Compound, Symmetry, System, Functional, Result, experiment
chalcopyrite CdSnAs2, -, "Li_{Sn} center, 1/8 substitution", DFT-HSE06, calculated width of the largest electronic gap close to E_F 0.308 eV; calculated highest occupied to lowest unoccupied eigenvalue gap 0.000 eV, "undoped CdSnAs2 (chalcopyrite, I-42d): band gap = 0.26 eV"
tetragonal Ta4Ru2NiPdSn4, #82, -, MACE-MPA-0 (machine-learned potential), V/N 19.3 Å3/atom, -
cubic K2MnCl6, #225, -, DFT-HSE06, V/N 26.5 Å3/atom, volume = 24.92 Å³/atom (diffraction)
B1 NbC, -, -, AM05, mean density of states in a window of roughly ±0.4 eV centred on E_F 0.386 states/eV per atom, -
orthorhombic NiAg11Sn4, #25, "In_{Sn} center (site 1 of 4), 1/8 substitution", DFT (LDA), mean density of states in a window of roughly ±0.4 eV centred on E_F 0.329 states/eV per atom, -
trigonal VMoP2, #164, -, DFT-PBEsol, ΔE_f -0.83 eV per atom, -
orthorhombic LaCoPb2Si, #42, -, r2SCAN+rVV10, V/N 22.6 Å3/atom, -
orthorhombic SrPtIn, #62, -, DFT-r2SCAN, V/N 24.6 Å3/atom, -
monoclinic Y3NiZn2, #10, -, DFT-r2SCAN, bulk modulus B 72 GPa, -
BaPbFeNbO6, F-43m, -, DFT-PBEsol, ΔE_f -2.15 eV per atom, -
tetragonal La2GaAl7, #99, "neutral Ga_{i} center, 30-site supercell", r2SCAN+D3(BJ)-ATM, mean density of states in a window of roughly ±0.4 eV centred on E_F 0.452 states/eV per atom, -
tetragonal LiSr2AgO4, #123, "neutral Vac_{Sr} center, 32-atom host supercell, chemical potentials taken from the elemental phases", r2SCAN+D3(BJ)-ATM, formation energy 9.42 eV, -